First-principles data

formula; symmetry; case; method; remark; result; expt.
Pd₂CoNi₃Sn₈ intermetallic; P1; -; HSE06; -; ΔE_f -0.3 eV per atom; -
nickel antimonide Ni₃Sb; Pm3̄m; -; MACE-MPA-0 (machine-learned potential); -; average volume per atom 13 Å³ per atom; Ni3Sb (Pmmn): volume 13.02 Å³/atom (diffraction)
LaY₂Ga₆ intermetallic; P3̄1m; substitutional tin on the gallium site (SnGa), 1 in 18; PBEsol; -; substitution energy E_sub 0.2 eV; -
indium rhodium fluoride InRhF₆; R3̄; substitutional manganese on the rhodium site (MnRh), 1 in 4; HSE06; doubtful; "theoretical width of the largest electronic gap close to E_F 2.726 eV; net spin magnetic moment per cell 4 Bohr magnetons"; -
Mg₄Cd₃Hg₃S₂Se₈; Pm; -; M06-SX; -; "E_onset (α = 10 μm⁻¹) 2.821 eV; optical reflectivity at a wavelength of 589 nm 21.40 %; index of refraction n for 589 nm light 2.701; k (589 nm) 0.222; index of refraction n for 193 nm light 2.519; k (193 nm) 1.368"; -
TiAu₄ intermetallic; C2/m; substitutional indium on the gold site (InAu), 1 in 24; PBEsol; doubtful: the average over energy may be far from the value at the Fermi level itself, and can even change the other way; near-Fermi-level density of states (DOS, window half-width ≈ 0.4 eV) 0.759 states/eV per atom; -
kaliochalcite (KH₃Cu₂S₂O₁₀); -; -; DSH; doubtful; theoretical width of the largest electronic gap close to E_F 8.351 eV; -
Ba₄SbTe₂Cl; I4/mmm; substitutional bromine on the chlorine site (BrCl), 1 in 5; r²SCAN; -; "a 6.975 Å; lattice constant c 14.06 Å; ⟨d⟩ from the doped site to its 6 NNs 3.575 Å; relative change in volume per atom 0.384 %"; -
La₃Rh₂PtSn₃ intermetallic; P6̄2m; (101̄0) facet, 6.5 Å film; vdW-DF2; -; workfunction 3.1 eV; -
strontium copper oxide SrCu₂O₃; Pmmn; substitutional barium on the strontium site (BaSr), 1 in 8; optPBE-vdW; -; near-Fermi-level density of states (DOS, window half-width ≈ 0.4 eV) 0.303 states/eV per atom; -
Pb₄S₂SeTe; Pmm2; substitutional antimony on the tellurium site (SbTe), 1 in 4; WC; -; theoretical HOMO-LUMO gap 0.000 eV; -
Ti₂NbCN₂; I4mm; -; r2SCAN+D3(BJ)-ATM; -; average volume per atom 10 Å³ per atom; -
Hg₂Zn₅S₆Se; P1; neutral mercury vacancy (VHg) (next to 2 S and 2 Se), 28-atom cell, from the pure elements; LDA; doubtful: it includes the strain energy of another functional's geometry; energy of formation 2.5 eV; -
Mg₂Cd₂Te₃Se; C2; -; PBEsol; -; ΔE_f -0.7 eV per atom; -
calcium lanthanum oxide CaLa₂O₂; I4/mmm; (101) facet, 12.0 Å film; PBEsol; -; workfunction 2.2 eV; -
Hf₅In₃ intermetallic; P4/mmm; (110) facet, 6.5 Å film; MACE-MPA-0 (machine-learned potential); -; γ_surf 1.4 J m-2; -